Calculated properties

Sc2W3Os2Ir (P4/mmm) by DFT (r2SCAN) → E_f -0.4 eV atom⁻¹
YNiAl₄ (No. 63) by DFT (r2SCAN) → E_f -0.6 eV atom⁻¹ [measured: formation enthalpy = -327 kJ/mol (high-temperature direct synthesis calorimetry)]
AgIrO₂ (No. 166) by vdW-DF3-opt2 → E_f -0.5 eV atom⁻¹
K₃VSe₄ (No. 62) by r2SCAN+rVV10 → E_f -1.3 eV atom⁻¹
Lu₁₇Al₁₅O₄₈ (No. 148) by hybrid DFT (HSE06) → E_f -3.4 eV atom⁻¹
RbPbF₃ (rubidium lead trifluoride) (No. 62) by DFT (r2SCAN) → E_f -2.7 eV atom⁻¹
Cs₂LiThBr₆ (No. 166) by r2SCAN+rVV10 → E_f -1.9 eV atom⁻¹
LaRu₄B₄ (No. 86) by DFT (r2SCAN) → E_f -0.5 eV atom⁻¹
BiO₂ (dibismuth tetroxide) (No. 15) by DFT (r2SCAN) → E_f -1.1 eV atom⁻¹
PdTiF₆ (No. 148) by DFT (r2SCAN) → E_f -2.8 eV atom⁻¹
Ba₃V₂S₈ (No. 166) by DFT (PBE) → E_f -1.2 eV atom⁻¹
CsSnCl₅ (No. 2) by r2SCAN+rVV10 → E_f -1.6 eV atom⁻¹
LaSeBr (No. 129) by r2SCAN+rVV10 → E_f -2.3 eV atom⁻¹
SiP (silicon monophosphide) (No. 12) by r2SCAN+rVV10 → E_f -0.2 eV atom⁻¹ [measured: SiP (Cmc21): formation enthalpy = -15 kcal/mol, or -0.325 eV/atom]
ScO (scandium(II) oxide) (No. 225) by DFT (PBE) → E_f -2.9 eV atom⁻¹
Cr₃Th₂O₁₃ (No. 155) by r2SCAN+U → E_f -2.4 eV atom⁻¹
SmTe₂ (samarium ditelluride) (No. 139) by DFT (PBE) → E_f -1.2 eV atom⁻¹
LuTaN (P4/nmm) by DFT (r2SCAN) → E_f -1.2 eV atom⁻¹
AgMnCrF₆ (No. 146) by DFT (PBE) → E_f -2.2 eV atom⁻¹
Ba₂SrY₄O₉ (No. 146) by DFT (r2SCAN) → E_f -3.5 eV atom⁻¹
SnMo₆S₈ (No. 2), no spin by DFT (r2SCAN) → E_f -0.8 eV atom⁻¹
NaAgIn₂Te₄ (No. 121) by r2SCAN+rVV10 → E_f -0.5 eV atom⁻¹
CaCoO₂ (No. 113) by r2SCAN+U → E_f -2.2 eV atom⁻¹
Cs2BaCaCl6 (Fm-3m) by r2SCAN+rVV10 → E_f -2.7 eV atom⁻¹